First-principles data

Task: estimate the PBE result for inverse spinel zinc orthostannate in Imma, No. 74.
Answer: computed largest eigenvalue gap in the neighborhood of the Fermi level 0.818 eV and computed energy separation between the highest filled and lowest empty states 0.818 eV

Task: estimate the HSE06@PBE result for Sn4S7Se in Cm.
Answer: computed bandgap 1.8 eV

Task: estimate the PBE+D3(BJ) result for PtSnS2Se2 in P2/m, No. 10 (remark: doubtful: the gap is so narrow that the bands may be inverted).
Answer: effective mass of electrons 0.61 m₀

Task: estimate the HSE06 result for an ultrathin sheet of GaInSeS (remark: doubtful: it includes the strain energy of another functional's geometry).
Answer: alloy formation energy referenced to the corresponding InGaS2 and InGaSe2 sheets 3.203 meV per atom

Task: estimate the PBE result for Mo2W2TaN5 in P-6m2, No. 187.
Answer: elastic modulus C33 695.2 GPa and elastic modulus C44 116.7 GPa

Task: estimate the PBE result for ordered CdSe0.25S0.75 in P-43m, No. 215.
Answer: bulk modulus B_0 53 GPa

Q: What does SevenNet-l3i5 (machine-learned potential) give for Si3Sn2C in P321, No. 150?
A: The Hill shear modulus is 20.33 GPa, the Hill-averaged Young's modulus is 55.18 GPa, the maximum phonon frequency at Γ (simulation cell) is 695.1 cm-1, the excess enthalpy over a mechanical mixture of P-6m2 SiSn and P-6m2 SiC is 166.2 meV per atom, the Poisson's ratio (Hill) is 0.357 and the longitudinal wave speed c_L in a polycrystal is 4.553 km s⁻¹.

Q: What does PET-OMat-S (machine-learned potential) give for a neutral Nb-on-Se antisite in Nb5Se4 in I4/m (27-atom cell, Nb-rich)?
A: The ΔE_f is 1.5 eV.

Task: estimate the PBE result for the (110) facet of CsCl-type RuSc (13.6 Å slab).
Answer: work function 4.1 eV

Task: estimate the PBEsol result for TiWBSe in P-6m2.
Answer: length of lattice vector a 3.291 Å and lattice constant c 11.66 Å

Q: What does PBEsol give for SnGe2Te2Se in P1, No. 1?
A: The density is 6.211 g/cc, the average nearest-neighbor distance is 2.741 Å, the length of lattice vector a is 7.221 Å, the b-axis lattice constant is 7.239 Å, the lattice constant c is 7.447 Å and the mean nearest-neighbour (NN) distance of tellurium for a coordination number of 6 is 3.025 Å.

Q: What does PBE+D3 give for ZnMg2Si3N6 in Cm, No. 8 (remark: doubtful: it includes the strain energy of another functional's geometry)?
A: The excess enthalpy over a mechanical mixture of R3m ZnSiN2 and R3m MgSiN2 is -8.792 meV per atom.

Q: What does PBEsol give for a neutral Co vacancy in Fe4Co3Pd in Im-3m (32-atom cell)?
A: The mean density of states in a window of roughly ±0.4 eV centred on E_F is 0.894 states/eV per atom, the degree of spin polarisation around E_F is -65.82 % and the max. atomic spin moment m_s is 2.850 μ_B.

Q: What does PBEsol give for As substituting for Ge (next to 2 Si and 2 Sn) in SnSi2Ge3 in I-4m2 (under +1% of biaxial strain in the (001) plane, 1 in 15)?
A: The computed energy separation between the highest filled and lowest empty states is 0.000 eV.

Task: estimate the LDA result for an ultrathin sheet of Nb2PdO3S3 in Cm, No. 8 (2 layers thick) (remark: doubtful).
Answer: work function 5.7 eV

Task: estimate the LDA result for the (0001) surface of Ni2In3 in P-3m1 (15.8 Å film) (remark: doubtful: it includes the strain energy of another functional's geometry).
Answer: surface formation energy 1.4 J/m2

Q: What does MACE-MPA-0 (machine-learned potential) give for Ni4Pd in R-3m, No. 166?
A: The elastic modulus C44 is 79.63 GPa, the Poisson's ratio (Hill) is 0.311, the longitudinal wave speed c_L in a polycrystal is 5.815 km s⁻¹, the transverse elastic wave velocity in the polycrystal is 3.044 km s⁻¹ and the Debye temperature from elastic constants is 443.0 K.

Q: What does PBEsol give for MgLi7 in Im-3m, No. 229 (remark: doubtful)?
A: The mixing energy relative to Li and Mg in the Im-3m structure is -21.88 meV per atom.

Q: What does r2SCAN give for Al substituting for Zn in MgZnO2 in R-3m (1 in 8)?
A: The substitution energy is -1.2 eV.

Task: estimate the PW91 result for the (11-20) facet of molybdenum phosphide in P-6m2, No. 187 (9.6 Å slab).
Answer: computed bandgap 0.0 eV
As measured, bulk MoP (P-6m2) has a band gap of 0 eV (a metal, no gap).

Q: What does PBE give for a (010) film of HfTiSi2 (about 10 Å thick (on the ordered crystal's own axes), with Ta for the outermost Hf)?
A: The mean density of states in a window of roughly ±0.2 eV centred on E_F is 0.684 states/eV per atom, the degree of spin polarisation around E_F is -7.08 % and the max. atomic spin moment m_s is 0.090 μ_B.

Task: estimate the PBE+D3(BJ) result for ordered In0.875Ga0.125Se in Pm, No. 6.
Answer: heat of formation -0.5 eV atom⁻¹

Task: estimate the PBE result for PbBe2LiGe in P4/nmm, No. 129.
Answer: mean density of states in a window of roughly ±0.4 eV centred on E_F 0.188 states/eV per atom

Q: What does PBE give for Ta2WMo2 in Cm?
A: The mean density of states in a window of roughly ±0.2 eV centred on E_F is 0.544 states/eV per atom.